We ran GGA-PBEsol on Na2LiNi3O6 [P-1] and found that its net magnetization is 0.25 Bohr magnetons per atom.
We ran GGA-PBEsol on gamma-HMnO2 (4 GPa) and found that its net magnetization is 0.00 Bohr magnetons per atom.
We ran r²SCAN on CoZnMn4O8 [F-43m] and found that its net magnetization is 0.93 Bohr magnetons per atom.
When Rb2NiV2O7 [P21212] is calculated with r²SCAN, the net magnetization is 0.17 Bohr magnetons per atom.
When Mn3Ni3SbP2 [P-6] (+2.4% biaxial strain in the (0001) plane) is calculated with DFT-LDA, the net magnetization is 0.73 Bohr magnetons per atom.
We ran GGA-PBE on TaMoO4 [P21/c] and found that its net magnetization is 0.49 Bohr magnetons per atom.
We ran r²SCAN on Mg2CuZnO4 [P4/mmm] (in the unit cell of Mg2CdZnO4) (remark: doubtful) and found that its net magnetization is 0.12 Bohr magnetons per atom.
When fct PtFe (6 GPa) is calculated with r²SCAN, the net magnetization is 0.00 Bohr magnetons per atom. Experimentally, PtFe (P4/mmm) at ambient pressure has a net moment of 1.7 μB/atom.
When GaVS2Se2 [Pm] (+1.2% [001]/[010] shear strain) is calculated with DFT-LDA, the net magnetization is 0.00 Bohr magnetons per atom.
When Mn5SbO8 [R-3m] is calculated with r²SCAN, the net magnetization is 0.29 Bohr magnetons per atom.
When CuFeI4 [Cm] (under biaxial strain of -4.5% in the (001) plane) is calculated with DFT-LDA, the net magnetization is 0.65 Bohr magnetons per atom.
When CrTaO4 [Cmmm] is calculated with RPBE, the net magnetization is 0.50 Bohr magnetons per atom.